Compound & Symmetry & System & Theory & Volume per atom [Å3/atom] & observed \\
\hline
LiSmSn2 & No. 63 & - & r2SCAN & 23.9 & - \\
NaAgHg2F6 & No. 146 & - & r2SCAN+rVV10 & 14.1 & - \\
SrSiOS2 & P21 & - & r2SCAN & 24.0 & - \\
RbTiO2 & No. 122 & - & r2SCAN & 17.3 & - \\
MnNH & No. 129 & - & r2SCAN+rVV10 & 9.9 & - \\
CsLi4CrTe4 & No. 74 & - & r2SCAN & 30.1 & - \\
KAg2LaTe4 & No. 9 & - & r2SCAN+rVV10 & 29.5 & - \\
AuAlO2 & R-3m & - & r2SCAN+rVV10 & 11.0 & - \\
LaAsO3 & No. 62 & - & PBE & 15.1 & - \\
RhSbSe & No. 198 & - & r2SCAN+D4 & 19.9 & - \\
LuAuO2 & No. 194 & - & HSE06 & 15.8 & - \\
CaMn4O8 & No. 12 & - & r2SCAN+U & 13.1 & - \\
CuNb2BS2 & No. 156 & - & PBE & 15.2 & - \\
Li7P5 & No. 215 & - & LAK & 16.1 & - \\
silver antimonate & No. 227 & - & r2SCAN+rVV10 & 13.5 & volume 13.44 Å³/atom (298 K, diffraction) \\
CsRb2(BF4)F2 & No. 8 & - & r2SCAN & 20.1 & - \\
NiMn4Fe3O8 & No. 166 & - & r2SCAN & 10.1 & - \\
Li2SnTeO6 & No. 34 & - & PBE & 11.4 & volume 10.89 Å³/atom (diffraction) \\
Li2MnTeO6 & Pnn2 & - & PBE & 10.3 & - \\
Mn2Pd4GaSb & No. 166 & - & r2SCAN & 15.7 & - \\
IrO(OH) & No. 31 & - & r2SCAN+D4 & 8.4 & - \\
CuAl2PN4 & I-42m & - & r2SCANh & 9.9 & - \\
Cs2Ag3ZrF12 & R-3m & - & r2SCAN & 19.3 & - \\
Tm2Ag5In & No. 141 & ISPIN = 1 & PBE & 20.6 & - \\
CsRuOBr4 & P42/mmc & - & r2SCAN & 41.7 & - \\
KRhP & P4/nmm & - & r2SCAN & 27.2 & - \\
Mg3O(CN2)2 & P-3m1 & - & r2SCAN & 10.4 & - \\
titanium trichloride & No. 2 & - & PBE & 27.4 & TiCl3 (R-3): volume 24.04 Å³/atom (diffraction) \\
Ca2CoFeO6 & P21/c & - & r2SCAN+U & 10.7 & - \\
spinel MgRh2O4 & Fd-3m & - & r2SCAN+U & 11.2 & volume 11.08 Å³/atom (diffraction) \\
BaFeAlO4 & No. 6 & - & r2SCAN+U & 15.6 & - \\
Li4PtAs2 & No. 58 & - & r2SCAN & 16.4 & - \\